With r2SCAN meta-GGA, we obtain for MgPdAl3 [No. 62] a G of 31.7 GPa, a Young's modulus of 84.7 GPa, a Poisson ratio (ν) of 0.34, a calculated density of 4.00 g/cm3, a bulk modulus under hydrostatic loading of 85.3 GPa and a Ranganathan–Ostoja-Starzewski anisotropy index of 1.1.
With r2SCAN meta-GGA, we obtain for ScMoN2 [No. 166] a G of 170 GPa, a Young's modulus of 417 GPa, a Poisson ratio (ν) of 0.23, a calculated density of 6.65 g/cm3, a bulk modulus under hydrostatic loading of 255 GPa and a Ranganathan–Ostoja-Starzewski anisotropy index of 0.55.
With r2SCAN+U, we obtain for Mn2O3 (dimanganese trioxide) [No. 15] a G of 75.4 GPa, a Young's modulus of 196 GPa, a Poisson ratio (ν) of 0.30, a calculated density of 5.05 g/cm3, a bulk modulus under hydrostatic loading of 156 GPa and a Ranganathan–Ostoja-Starzewski anisotropy index of 0.42. When Mn2O3 (Ia-3) is measured, the bulk modulus is 169.1 GPa (powder, synchrotron X-ray diffraction in a diamond anvil cell). When Mn2O3 (phase not stated) is measured, the density is 4.9 g/cm³.
With r2SCAN+rVV10, we obtain for PtO2 (platinic oxide) [No. 166] a G of 53.0 GPa, a Young's modulus of 134 GPa, a Poisson ratio (ν) of 0.26, a calculated density of 10.6 g/cm3, a bulk modulus under hydrostatic loading of 59.0 GPa and a Ranganathan–Ostoja-Starzewski anisotropy index of 8.8. When PtO2 (Pa-3) is measured, the bulk modulus is 314 GPa. When PtO2 (phase not stated) is measured, the density is 10200 kg/m³ (298 K).
Calculations on Ge3F8 [No. 14] with r2SCAN+rVV10 yield a G of 18.6 GPa, a Young's modulus of 46.5 GPa, a Poisson ratio (ν) of 0.25, a calculated density of 4.29 g/cm3, a bulk modulus under hydrostatic loading of 30.0 GPa and a Ranganathan–Ostoja-Starzewski anisotropy index of 0.72.
With r2SCAN+rVV10, we obtain for Ba8Rh2F [No. 12] a G of 5.0 GPa, a Young's modulus of 12.8 GPa, a Poisson ratio (ν) of 0.28, a calculated density of 4.44 g/cm3, a bulk modulus under hydrostatic loading of 9.7 GPa and a Ranganathan–Ostoja-Starzewski anisotropy index of 2.6.
Calculations on Zr6AgIn [No. 200] with r2SCAN meta-GGA yield a G of 53.6 GPa, a Young's modulus of 137 GPa, a Poisson ratio (ν) of 0.28, a calculated density of 7.33 g/cm3, a bulk modulus under hydrostatic loading of 103 GPa and a Ranganathan–Ostoja-Starzewski anisotropy index of 0.34.
With r2SCAN meta-GGA, we obtain for ScHf2Zr4Ti [No. 123] a G of 36.0 GPa, a Young's modulus of 95.2 GPa, a Poisson ratio (ν) of 0.32, a calculated density of 7.56 g/cm3, a bulk modulus under hydrostatic loading of 89.8 GPa and a Ranganathan–Ostoja-Starzewski anisotropy index of 1.1.
Calculations on CuAl [No. 12] with r2SCAN meta-GGA yield a G of 57.7 GPa, a Young's modulus of 151 GPa, a Poisson ratio (ν) of 0.31, a calculated density of 5.74 g/cm3, a bulk modulus under hydrostatic loading of 131 GPa and a Ranganathan–Ostoja-Starzewski anisotropy index of 0.60. Experiment gives CuAl (body-centred orthorhombic) a Young's modulus of 138 GPa. Experiment gives CuAl (η, C2/m) a density of 5.31 g/cm³.
Calculations on LaYCo [Cm] with r2SCAN meta-GGA yield a G of 19.0 GPa, a Young's modulus of 49.0 GPa, a Poisson ratio (ν) of 0.29, a calculated density of 5.92 g/cm3, a bulk modulus under hydrostatic loading of 37.3 GPa and a Ranganathan–Ostoja-Starzewski anisotropy index of 0.50.
With r2SCAN meta-GGA, we obtain for Ca3Pd [Pnma] a G of 13.7 GPa, a Young's modulus of 35.3 GPa, a Poisson ratio (ν) of 0.29, a calculated density of 2.99 g/cm3, a bulk modulus under hydrostatic loading of 27.6 GPa and a Ranganathan–Ostoja-Starzewski anisotropy index of 0.59.
With r2SCAN+rVV10, we obtain for CuAsS [No. 166] a G of 21.5 GPa, a Young's modulus of 55.8 GPa, a Poisson ratio (ν) of 0.30, a calculated density of 5.07 g/cm3, a bulk modulus under hydrostatic loading of 39.5 GPa and a Ranganathan–Ostoja-Starzewski anisotropy index of 1.6. In the lab, CuAsS (lautite, Pna21) shows a density of 4.9 g/cm³ (measured).
With r2SCAN meta-GGA, we obtain for Nb5Si3B [No. 193] a G of 136 GPa, a Young's modulus of 337 GPa, a Poisson ratio (ν) of 0.24, a calculated density of 6.99 g/cm3, a bulk modulus under hydrostatic loading of 213 GPa and a Ranganathan–Ostoja-Starzewski anisotropy index of 0.01.
With r2SCAN+U, we obtain for FeSnWO6 [No. 15] a G of 94.2 GPa, a Young's modulus of 243 GPa, a Poisson ratio (ν) of 0.29, a calculated density of 7.44 g/cm3, a bulk modulus under hydrostatic loading of 193 GPa and a Ranganathan–Ostoja-Starzewski anisotropy index of 0.32.
Calculations on Rb3AuGe4 [No. 59] with r2SCAN meta-GGA yield a G of 10.3 GPa, a Young's modulus of 26.3 GPa, a Poisson ratio (ν) of 0.28, a calculated density of 4.64 g/cm3, a bulk modulus under hydrostatic loading of 18.6 GPa and a Ranganathan–Ostoja-Starzewski anisotropy index of 1.8.
Calculations on Zr4SnC3 [P63/mmc] with r2SCAN meta-GGA yield a G of 119 GPa, a Young's modulus of 289 GPa, a Poisson ratio (ν) of 0.22, a calculated density of 6.92 g/cm3, a bulk modulus under hydrostatic loading of 170 GPa and a Ranganathan–Ostoja-Starzewski anisotropy index of 0.02.
With r2SCAN meta-GGA, we obtain for Ca2Co5B4 [No. 69] a G of 102 GPa, a Young's modulus of 255 GPa, a Poisson ratio (ν) of 0.25, a calculated density of 5.63 g/cm3, a bulk modulus under hydrostatic loading of 167 GPa and a Ranganathan–Ostoja-Starzewski anisotropy index of 0.16.
Calculations on SrMgAl2Ge2 [No. 164] with r2SCAN meta-GGA yield a G of 21.6 GPa, a Young's modulus of 56.8 GPa, a Poisson ratio (ν) of 0.31, a calculated density of 3.99 g/cm3, a bulk modulus under hydrostatic loading of 49.1 GPa and a Ranganathan–Ostoja-Starzewski anisotropy index of 6.1.
With r2SCAN+rVV10, we obtain for In4AsP3 [P-43m] a G of 32.4 GPa, a Young's modulus of 83.9 GPa, a Poisson ratio (ν) of 0.29, a calculated density of 4.98 g/cm3, a bulk modulus under hydrostatic loading of 67.9 GPa and a Ranganathan–Ostoja-Starzewski anisotropy index of 0.68.
With r2SCAN meta-GGA, we obtain for Pd9Cu2Ag [No. 123] a G of 50.1 GPa, a Young's modulus of 137 GPa, a Poisson ratio (ν) of 0.37, a calculated density of 11.3 g/cm3, a bulk modulus under hydrostatic loading of 171 GPa and a Ranganathan–Ostoja-Starzewski anisotropy index of 1.2.
Calculations on La2Pd6BAs [R-3m] with r2SCAN meta-GGA yield a G of 39.5 GPa, a Young's modulus of 107 GPa, a Poisson ratio (ν) of 0.35, a calculated density of 9.01 g/cm3, a bulk modulus under hydrostatic loading of 122 GPa and a Ranganathan–Ostoja-Starzewski anisotropy index of 0.53.
Calculations on YTi4Rh5 [No. 123] with r2SCAN meta-GGA yield a G of 40.1 GPa, a Young's modulus of 112 GPa, a Poisson ratio (ν) of 0.39, a calculated density of 8.35 g/cm3, a bulk modulus under hydrostatic loading of 172 GPa and a Ranganathan–Ostoja-Starzewski anisotropy index of 2.9.
Calculations on La9Co2Sn3 [No. 164] with r2SCAN meta-GGA yield a G of 23.3 GPa, a Young's modulus of 59.1 GPa, a Poisson ratio (ν) of 0.27, a calculated density of 6.70 g/cm3, a bulk modulus under hydrostatic loading of 42.0 GPa and a Ranganathan–Ostoja-Starzewski anisotropy index of 0.72.
With r2SCAN meta-GGA, we obtain for Li3Pb [No. 225] a G of 17.3 GPa, a Young's modulus of 42.8 GPa, a Poisson ratio (ν) of 0.24, a calculated density of 5.12 g/cm3, a bulk modulus under hydrostatic loading of 27.4 GPa and a Ranganathan–Ostoja-Starzewski anisotropy index of 4.6. In experiments on it, the density is 5.06 g/cm³ (β-Li3Bi type, X-ray density, X-ray diffraction).